As measured, Ru2MnSi (Fm-3m) has a = 5.887 Å (L21, 298 K). Heusler Ru2MnSi was studied in DFT (PBEsol), where its lattice constant a equals 5.845 Å.

In the lab, CaAl4O7 (C2/c) shows a volume of 12.40 Å³/atom (diffraction). grossite CA2 was studied in vdW-DF-cx, where its volume equals 12.5 Å³/atom.

As measured, MnFe2O4 (Fd-3m) has a formation enthalpy of -293.5 kcal/mol (spinel, 298 K, galvanic cell EMF). jacobsite (Mn ferrite) was studied in r²SCAN+U, where its energy of formation equals -1.83 eV/atom.

Within r2SCAN meta-GGA, Ba3P3O10Cl (Pca2_1, no. 29) is found to have an energy of formation of -2.95 eV/atom.

Within optB88-vdW, MnGeAs2 (I-42d) is found to have a lattice constant a of 5.812 Å and a lattice constant c of 11.125 Å.

In the lab, BiOI (P4/nmm) shows a volume of 24.34 Å³/atom (295 K, diffraction). Within HSE06 hybrid DFT, tetragonal BiOI (P4/nmm) is found to have a volume of 26.6 Å³/atom.

CsCl-type TiOs was studied in MS2, where its energy of formation equals -0.73 eV/atom.

Experiment gives Cs2HgSe2 (Pbam) a volume of 39.83 Å³/atom (100 K, diffraction). Cs2HgSe2 (Pbam, no. 55) was studied in revPBE+D3, where its volume equals 41.5 Å³/atom.